{"formula": "HfTiCN", "sg": "R3m", "xc": "PET-OMat-S (machine-learned potential)", "average volume per atom [Å³/atom]": 11.1}
{"formula": "GaAlP2", "sg": "P-4m2", "case": "+0.8% uniaxial strain along [100]", "xc": "GFN1-xTB (tight binding)", "average volume per atom [Å³/atom]": 22.0}
{"formula": "ZrOS (zirconium oxysulfide)", "sg": "F-43m", "xc": "r2SCAN", "average volume per atom [Å³/atom]": 15.9, "observed": "ZrOS (P213): volume 15.40 Å³/atom (diffraction)"}
{"formula": "α-tungsten diphosphide", "case": "at 3 gigapascals", "xc": "r2SCAN", "average volume per atom [Å³/atom]": 14.5, "observed": "WP2 (C2/m) at ambient pressure: volume 14.60 Å³/atom (diffraction)"}